{"compound": "Na₃Sn₂ClF₆", "space_group": "R-3c", "system": "single point on the r2SCAN geometry", "expt.": "band gap 3.88 eV (UV-vis-NIR diffuse reflectance)", "method": "hybrid DFT (HSE06)", "calculated band gap [eV]": 4.2}
{"compound": "NaCl-type LaN", "expt.": "formation enthalpy -301.7 kJ/mol (298 K)", "method": "PET-OMATPES (a learned potential that was trained on r2SCAN), at its own relaxed structure and not DFT's", "formation energy [eV/atom]": -1.5}
{"compound": "Cr5Si3", "space_group": "I4/mcm", "expt.": "formation enthalpy -211.3 kJ/mol (tetragonal, 298 K)", "method": "r2SCAN+D4", "formation energy [eV/atom]": -0.2}
{"compound": "RuSe2", "space_group": "Pa-3", "expt.": "a = 5.933 Å (pyrite)", "method": "r2SCAN+D3", "lattice constant a [Å]": 5.943}
{"compound": "Heusler Co2TiSn", "space_group": "Fm-3m", "expt.": "a = 6.07 Å (L2_1 full Heusler)", "method": "DFT-PBE", "lattice constant a [Å]": 6.091}
{"compound": "Ba₂ZnWO₆", "space_group": "Fm-3m", "method": "DFT-PBEsol", "formation energy [eV/atom]": -2.5}
{"compound": "Cu₃SbSe₃", "space_group": "Pnma", "expt.": "optical gap 0.95 eV (roughly, from a Tauc plot for an indirect gap, at room temperature, by optical absorption, on a powder)", "method": "B3LYP", "calculated band gap [eV]": 2.0}
{"compound": "Rb₂CuVS₄", "space_group": "Fddd", "expt.": "a = 5.448, b = 13.31, c = 23.431 Å (293 K, diffraction, on the paper's own axes)", "method": "RPBE", "lattice constant a [Å]": 5.531, "lattice constant b [Å]": 14.178, "lattice constant c [Å]": 25.031}
{"compound": "cubic PbF₂", "expt.": "highest zone-centre phonon 257 cm⁻¹ (300 K, Raman scattering)", "method": "PET-OMAD, harmonic, on a structure that the potential relaxed and DFT didn't", "remark": "without LO-TO splitting", "highest zone-center phonon frequency [cm-1]": 239}
{"compound": "L12 ErPt₃", "expt.": "a = 4.05 Å (ordered Cu3Au type)", "method": "RPBE", "lattice constant a [Å]": 4.129}
{"compound": "Ni3S4", "space_group": "Fd-3m", "method": "r2SCANh", "spin moment of Ni [μB]": 1.27}
{"compound": "langasite-type Sr₃Ga₃TaSi₂O₁₄", "expt.": "static permittivity 11.8 (langasite type, single crystal, along a, 298 K)", "method": "DFT (r2SCAN)", "static dielectric constant": 14}